Q: What does PET-OMAD-S+D3(BJ) (machine-learned potential) give for B₃As₂Sb in #156?
A: The volume per atom is 14.6 Å3/atom.

Q: What does rev-vdW-DF2 give for WSSe in #8?
A: The volume per atom is 19.3 Å3/atom.

Measurements on CrP (Pnma) find a volume of 12.47 Å³/atom (diffraction).
Task: estimate the GGA-PBE result for MnP-type CrP in Pnma.
Answer: volume per atom 12.1 Å3/atom

Task: estimate the r²SCAN result for YLuGe2O7 in C2.
Answer: volume per atom 13.9 Å3/atom

Q: What does GGA-PBE give for Sn4Ge3C in P-43m?
A: The volume per atom is 26.2 Å3/atom.

Q: What does MACE-MPA-0 (machine-learned potential) give for TaW₂CN₂ in #38?
A: The volume per atom is 10.3 Å3/atom.

Task: estimate the PBE+D3(BJ) result for NaLiH8N6C6O8 in P1.
Answer: volume per atom 9.5 Å3/atom

Task: estimate the GGA-PBEsol result for NiPd₃AgCuIn₂ in #6.
Answer: volume per atom 15.1 Å3/atom

Q: What does RPBE give for HfSnO₄ in #12?
A: The volume per atom is 14.8 Å3/atom.

In experiments on Sc3BSn (Pm-3m), the volume is 19.10 Å³/atom (diffraction).
Task: estimate the GGA-PBEsol result for Sc3BSn in R-3m.
Answer: volume per atom 19.5 Å3/atom

Experiment gives Sb2Se3 (Pnma) a volume of 27.09 Å³/atom (diffraction).
Task: estimate the PBE+D3(BJ) result for Sb₂Se₃ in #62.
Answer: volume per atom 26.4 Å3/atom

Measurements on CsAuCl3 (I4/mmm) find a volume of 30.49 Å³/atom (diffraction).
Task: estimate the MACE-MPA-0 (machine-learned potential) result for tetragonal CsAuCl3 perovskite in I4/mmm.
Answer: volume per atom 33.1 Å3/atom

Task: estimate the PW91 result for CaSr₃ in #221.
Answer: volume per atom 47.1 Å3/atom

Q: What does PET-OMAD-S (machine-learned potential) give for LaRuSi₃ in #107?
A: The volume per atom is 17.6 Å3/atom.

When PdGe (Pnma) is measured, the volume is 15.75 Å³/atom (diffraction).
Q: What does SevenNet-l3i5 (machine-learned potential) give for MnP-type PdGe in Pnma?
A: The volume per atom is 16.7 Å3/atom.

Q: What does r2SCAN+rVV10 give for GeSb₂Se₂Te₂ in #160?
A: The volume per atom is 28.5 Å3/atom.

Task: estimate the SevenNet-0 (machine-learned potential) result for HfZrGe₂O₈ in #21.
Answer: volume per atom 12.8 Å3/atom

Task: estimate the SevenNet-0 (machine-learned potential) result for MgCd₂O₃ in #8.
Answer: volume per atom 15.3 Å3/atom

When TaGe2 (P6222) is measured, the volume is 15.79 Å³/atom (diffraction).
Q: What does GGA-PBEsol give for CrSi2-type TaGe₂?
A: The volume per atom is 15.8 Å3/atom.

Q: What does PET-MAD-S 1.6 (machine-learned potential) give for Al₂In₄P₂As₃Sb in #1?
A: The volume per atom is 26.5 Å3/atom.

Q: What does GGA-PBEsol give for Mg2CdZnO4 in Pmm2?
A: The volume per atom is 10.4 Å3/atom.

Q: What does PET-MAD-S 1.6 (machine-learned potential) give for Si₃CGe₂ in #44?
A: The volume per atom is 16.9 Å3/atom.

Q: What does GGA-PBEsol give for Al₃InN₄ in #12?
A: The volume per atom is 9.3 Å3/atom.

Task: estimate the GFN1-xTB (tight binding) result for WMoS4 in P-6m2 (remark: doubtful: it relaxed to a cell whose proportions differ from the given one's by over 8%).
Answer: volume per atom 17.3 Å3/atom